According to HSE06, monazite-type VLaO₄ has a calculated VBM–CBM gap of 5.15 eV. Measurements on it find a band gap of 3.5 eV (monoclinic monazite, powder).
According to HSE06, MnHg₂MgTe₄ (space group I4̄2m) has a calculated VBM–CBM gap of 1.39 eV.
At the HSE06 level, TiGeTe₆ (space group C2/m) shows a calculated VBM–CBM gap of 0.58 eV.
At the HSE06 level, CdI2-type GeI₂ shows a calculated VBM–CBM gap of 2.59 eV. Experiment gives GeI2 (P-3m1) a band gap of 2.59 eV (optical measurement).
According to HSE06, PdCs₂C₂ (space group P3̄m1) has a calculated VBM–CBM gap of 2.59 eV.
According to DD-r2SCANH, AlScCO (space group P6₃mc) has a calculated VBM–CBM gap of 2.39 eV.
According to r2SCAN, Ba2Rh2I (space group P63/mmc) has a calculated VBM–CBM gap of 0.00 eV.
At the HSE06 level, PbSb₂Se₂S₂ (space group R3̄m) shows a calculated VBM–CBM gap of 0.44 eV.
According to HSE06, Au₃CsSe₂ (space group P3̄m1) has a calculated VBM–CBM gap of 2.45 eV.
At the DD-RSH-CAM with spin-orbit coupling level, Zr2HS3Br3 (space group Cm) shows a calculated VBM–CBM gap of 3.84 eV.
According to HSE06+D3, BeYCCl (space group Pmmn) has a calculated VBM–CBM gap of 0.39 eV.
At the HSE06 level, InTiNbN4 (space group Ima2) shows a calculated VBM–CBM gap of 1.92 eV.
At the an optimally tuned hybrid with spin-orbit coupling level, AlLaPbS₄ (space group P2₁) shows a calculated VBM–CBM gap of 3.42 eV.
At the HSE06 level, Al₂GaInSb₄ (space group R3m) shows a calculated VBM–CBM gap of 0.77 eV.
According to HSE06, CaB₆ (space group Pm3̄m) has a calculated VBM–CBM gap of 0.41 eV. In experiments on it, the band gap is 1.0 eV.
According to HSE06, CsNaLi3Cl5 (space group Pm) has a calculated VBM–CBM gap of 6.47 eV.
According to GW (G₀W₀@r2SCAN), BAsO3 (space group Cc) (start: r²SCAN) has a calculated VBM–CBM gap of 7.47 eV.
According to PBEsol, NaPb4S5 (space group I4/m) has a calculated VBM–CBM gap of 0.00 eV.
At the rev-vdW-DF2 level, wolframite-type MgWO4 (space group P2/c) shows a calculated VBM–CBM gap of 3.31 eV. When it is measured, the band gap is 4.06 eV (wolframite, direct, optical absorption).
At the HSE06 level, HfOBr2 (space group Immm) shows a calculated VBM–CBM gap of 3.50 eV.
According to HSE06, TiZrBa₂O₆ (space group P4mm) has a calculated VBM–CBM gap of 3.98 eV. In the lab, TiZrBa2O6 (alloy, Pm-3m) shows a band gap of 3.3 eV (diffuse reflectance).
At the PBEsol level, Ra2CuAsF2 (space group P63/mmc) shows a calculated VBM–CBM gap of 0.35 eV.
At the HSE06 level, HoNa₃Cl₆ (space group R3) (remark: 4f levels left out) shows a calculated VBM–CBM gap of 6.94 eV.
According to HSE06, RbMoO₄H (space group P1) has a calculated VBM–CBM gap of 4.16 eV.